Simulation summary

r2SCAN+D3(BJ) run on Cd2GeSiO6 (R3), substitutional Ga on the Si site (Ga_Si), 1-in-4 replacement finished: substitution energy E_sub = 4.61 eV
MACE-MPA-0 (machine-learned potential) run on Si12C10SnGe (Amm2) finished: polycrystalline transverse sound velocity = 5.102 km/s, Debye temperature from elastic wave velocities = 735.2 K
r2SCAN run on Sr4As2O (I4/mmm), (100) face, film thickness 12.2 Å finished: CBM depth below vacuum = 2.65 eV
PBEsol run on BN, neutral N vacancy in a sheet, under +1.6% of biaxial strain in its plane, 32-atom cell finished: CBM depth below vacuum = 2.74 eV
r2SCAN run on Si2CGe (P3m1) finished: unit-cell edge length a = 3.473 Å, lattice constant c = 11.69 Å
r2SCAN run on 3C-AlN, (110) face, film thickness 9.3 Å finished: VBM depth below vacuum = 5.83 eV [measured: AlN (P63mc): ionisation energy = 9.5 eV (air-exposed epitaxial film, unchanged after sputter and anneal, synchrotron ARUPS)]
PBEsol run on CoNiCu (P3m1), (11-20) face, film thickness 3.7 Å finished: work function = 4.54 eV
PBE run on α-TiCl3 (R-3) finished: largest atomic spin magnetic moment = 0.809 μB
PBE+D3(BJ) run on Sn4S5Se3 (P1) finished: unit-cell edge length a = 3.728 Å, cell parameter along the b axis = 6.453 Å, lattice constant c = 12.38 Å
PBEsol run on L12 Ni3Fe (Pm-3m) finished: density of states within about 0.2 eV of the Fermi energy = 0.749 states/eV per atom, spin polarisation in the vicinity of the Fermi level = -59.21 %, largest atomic spin magnetic moment = 2.899 μB [measured: ordered moment = 2.75 μB (for Fe, neutron diffraction)]
PBE run on MoSeTe, 2D sheet (remark: doubtful) finished: CBM depth below vacuum = 4.10 eV
PBEsol run on CaPt5 (P6/mmm) finished: ΔHf = -0.50 eV/atom
vdW-DF2 run on In3Se2S (Cm), 2D sheet, 2L finished: CBM depth below vacuum = 4.75 eV
r2SCAN run on BaAgAs (P63/mmc) finished: unit-cell edge length a = 4.626 Å, lattice constant c = 9.002 Å [measured: a = 4.613 Å (X-ray diffraction)]
PBEsol run on TlGaSSe, substitutional Cd on the Tl site (Cd_Tl) in a sheet, x_Cd = 11.1% (remark: doubtful) finished: work function = 5.41 eV
MACE-MPA-0 (machine-learned potential) run on HfZr3O8 (Pmm2), neutral O vacancy (V_O) (site 6 of 6), 24-atom cell, chemical potentials of the pure elements finished: defect formation enthalpy ΔHf = 5.72 eV
LDA (VWN) run on rock-salt TiN (Fm-3m), (001) face, film thickness 12.7 Å finished: density of states within about 0.2 eV of the Fermi energy = 0.372 states/eV per atom
vdW-DF-cx run on GeSi3O8 (Immm), Fe substituting for Si (site 1 of 2), 1 in 9 finished: total magnetic moment per cell = 2 μB, largest atomic spin magnetic moment = 1.536 μB
r2SCAN+rVV10 run on Cu4OSe (P-43m) finished: calculated min. direct gap = 1.390 eV
LDA run on TiW3 (C2/m), (100) face, film thickness 4.5 Å finished: density of states within about 0.2 eV of the Fermi energy = 1.440 states/eV per atom
PBEsol run on Mg3Sb2P4 (P-43m), neutral Sb vacancy (site 1 of 2), 36-atom cell, from the pure elements finished: defect formation enthalpy ΔHf = -0.61 eV
PBEsol run on InGa2P2Sb (P3m1), (11-20) face, film thickness 8.1 Å finished: specific surface energy = 0.41 J/m2
HSE06@PBE run on CuAu-ordered Ga2PAs finished: calculated largest gap near EF = 1.873 eV, calculated gap between the highest occupied and lowest unoccupied levels = 1.873 eV [measured: Ga2PAs (alloy, F-43m): band gap = 2.0 eV (300 K)]
rev-vdW-DF2 run on TaSiC2 (R3m) (remark: doubtful: it includes the strain energy of another functional's geometry) finished: ΔHf = 0.00 eV/atom